Simulation summary

With GGA-PBEsol, we obtain for LiMnF3 in R-3 (-1.5% biaxial strain in the (11-20) plane) a total magnetic moment per atom of 0.0 μB/atom. With r²SCAN, we obtain for Sn2BaPAs in P4mm (at 3 GPa) (remark: doubtful) a density of states N(E) averaged over approximately EF ± 0.2 eV of 0.377 states/eV per atom. With GGA-PBEsol, we obtain for Pt2Mn5Re in Amm2 a volume of 12 Å³ per atom. With GGA-PBE, we obtain for ordered Hg0.5Mg0.5S in Cm a me* of 0.14 m0. With GGA-PBEsol, we obtain for Ge5Si9 in R3m (+1% biaxial strain in the (10-10) plane) (remark: doubtful: the gap is so narrow that the bands may be crossed or inverted) a calculated band gap of 0.1 eV. Calculations on scandium tantalate (ScTaO4) in C2/c with PET-OMat-S (machine-learned potential) (remark: without LO-TO splitting) yield a highest Γ-point phonon frequency of 795 cm^-1. Calculations on ordered Mg0.75Zn0.25O in R-3m with rigid-ion Morse (force field) yield a structural energy difference relative to the R3m form of -52.87 meV per atom. With PBE+D3(BJ), we obtain for AlVAs2I2 in Amm2 (+3% uniaxial strain along [100]) a volume of 26 Å³ per atom. With GGA-PBEsol, we obtain for B1 yttrium arsenide a volume of 24 Å³ per atom. In the lab, it shows a volume of 24.21 Å³/atom (diffraction). With r²SCAN, we obtain for iron phosphate-II (no spin) a density of states N(E) averaged over approximately EF ± 0.4 eV of 0.778 states/eV per atom and an E − EFM (reference started ferromagnetic) of 1695 meV per Fe atom. With MACE-MPA-0 (machine-learned potential), we obtain for In3YN4 in Cmmm (+1.5% biaxial strain in the (100) plane) an E_strain of 5.804 meV per atom and an average in-plane stress (σxx + σyy)/2 (tensile > 0) of 4.538 GPa. With GGA-PBEsol, we obtain for AlMo4S8 in F-43m (+1.5% biaxial strain in the (001) plane) a maximum site-projected spin moment of 0.111 Bohr magnetons, an E_strain of 3.528 meV per atom and an average in-plane stress (σxx + σyy)/2 (tensile > 0) of 2.260 GPa. Calculations on AlV4Se8 in F-43m with r²SCAN (remark: doubtful: the average over energy may be far from the value at the Fermi level itself, and can even change the other way) yield a spin polarization near the Fermi level of 25.53 %. With MACE-MPA-0 (machine-learned potential), we obtain for InNaS2 in R-3m an enthalpy of formation of -0.9 eV per atom. Calculations on rutile chromium dioxide in P42/mnm with PW91 yield a total magnetic moment per atom of 0.7 μB/atom. When it is measured, the saturation moment per atom is 0.677 μB (extrapolated to 0 K). With r²SCAN, we obtain for Mg2GeSiO6 in Cc (+1.2% uniaxial strain along [010]) an a-axis length of 10.24 Å, a b of 8.930 Å, a lattice constant c of 5.372 Å, a ρ_calc of 3.591 g cm⁻³, a ⟨dNN⟩ of 1.741 Å and a minimum first-shell distance around Si of 1.609 Å. With GGA-PBEsol, we obtain for beta-zinc metaphosphate a volume of 13 Å³ per atom. When it is measured, the volume is 13.17 Å³/atom (293 K, diffraction). With GGA-PBEsol, we obtain for GaInSc4La2N8 in Cmmm a volume of 13 Å³ per atom. With PBE+D3(BJ), we obtain for w-indium nitride a C44 of 45.58 GPa, a Voigt-Reuss-Hill Poisson ratio ν_VRH of 0.321, a HV (empirical estimate) of 7.801 GPa, an aggregate compressional wave velocity VP of 5.407 km/s, a polycrystalline shear wave velocity of 2.776 km/s and a Debye characteristic temperature from elastic data of 367.7 K. Experiment gives it a Knoop hardness of 1140 kgf/mm² (wurtzite) and a Debye temperature of 660 K (wurtzite, calorimetric, calorimetry). Experiment gives InN (P63mc) a C44 of 55 GPa (film, grazing-incidence inelastic x-ray scattering). Calculations on SnCoAg2 in P4/nmm with GGA-PBE (remark: doubtful: it includes the strain energy of another functional's geometry) yield an enthalpy of formation of 0.2 eV per atom. Calculations on HfTiNb2C2N2 in P3m1 (+1% uniaxial strain along [11-20]) with r²SCAN yield a density of states N(E) averaged over approximately EF ± 0.2 eV of 0.199 states/eV per atom, an E_strain of 1.531 meV per atom and a uniaxial stress (tension positive) of 4.728 GPa. Calculations on L12 Pd3La in Pm-3m (-2% biaxial strain in the (001) plane) with PET-MAD-S 1.6 (machine-learned potential) yield a volume of 18 Å³ per atom. In experiments on unstrained Pd3La (Pm-3m), the volume is 18.98 Å³/atom (diffraction). Calculations on Na4BN2Cl in P4/mmm (on the lattice of Ag4BN2Cl) with GGA-PBEsol (remark: doubtful) yield a hole eff. mass (directional harmonic avg.) of 2.516 m0. Calculations on titanium dioxide (TiO2) in P3221 with Buckingham (force field) yield a lowest zone-centre optic mode frequency (negative when imaginary) of 55.95 cm^-1. Calculations on PtMg in P213 with r²SCAN yield an a-axis length of 5.039 Å, a ρ_calc of 11.39 g cm⁻³ and a ⟨dNN⟩ of 2.644 Å. As measured, it has a = 4.863 Å (FeSi type (B20)). With GGA-PBE, we obtain for Zr2NS in P4/mmm a volume of 15 Å³ per atom. Calculations on barium yttrium tantalate (Ba2YTaO6) in P4/mmm (+2% uniaxial strain along [110]) with GGA-PBEsol yield a calculated band gap of 2.4 eV. When unstrained Ba2YTaO6 (Fm-3m) is measured, the band gap is 4.6 eV (powder, diffuse reflectance). With r²SCAN, we obtain for MgLi2 in Cmcm (on the lattice of Li2In) a density of states N(E) averaged over approximately EF ± 0.2 eV of 0.428 states/eV per atom. Calculations on indium monoselenide (InSe) in Fm-3m (on the lattice of InTe) with r²SCAN yield a density of states N(E) averaged over approximately EF ± 0.2 eV of 0.595 states/eV per atom and a Fermi-surface average of vF of 6.976 10⁵ m/s. Calculations on ordered IrGe0.125Si0.875 in R3 with GGA-PBE yield a ρ_calc of 13.65 g cm⁻³, a ⟨dNN⟩ of 2.483 Å, an a-axis length of 6.762 Å, a lattice constant c of 16.65 Å and an average Ir-site bond length (13 nearest neighbors) of 2.760 Å. Calculations on Rb3TaO8 in I-42m (+1.2% uniaxial strain along [100]) with LDA yield an E_strain of 0.433 meV per atom and a uniaxial stress (tension positive) of 0.985 GPa. With MACE-MPA-0 (machine-learned potential), we obtain for zinc-blende Si0.5Ge0.5 (+0.5% biaxial strain in the (001) plane) (remark: without LO-TO splitting) a highest Γ-point phonon frequency of 313 cm^-1. Measurements on Si0.5Ge0.5 (diamond-type random alloy, Fd-3m) find a highest zone-centre phonon of 490 cm⁻¹ (film, 300 K, Raman scattering).